Experimentally, YB2 (phase not stated) has a band gap of 0 eV (metallic, no gap). Calculations on YB2 in I4/mmm with DFT-HSE06 yield a theoretical energy gap of 0.00 eV.

As measured, Bi2Ir (monoclinic, P21/c) has a band gap of 0 eV (a metal, no gap). With OFR2, we obtain for Bi2Ir in Fm-3m a theoretical energy gap of 0.00 eV.

In experiments on unstrained LaLuO3 (perovskite, Pnma), the optical gap is 5.6 eV. Calculations on lanthanum lutetium oxide in Pnma (under biaxial strain of +2% in the (001) plane, other dimensions fixed) with DFT-HSE06 yield a theoretical energy gap of 6.16 eV.

Experimentally, Ga2Te5 (I4/m) has a smallest direct gap of 1.36 eV (film, optical absorption corrected for scattering). Calculations on digallium pentatelluride in I4/m (shear strain of +1.2% between the [001] and [110] directions) with DFT (LDA) yield a theoretical energy gap of 0.93 eV.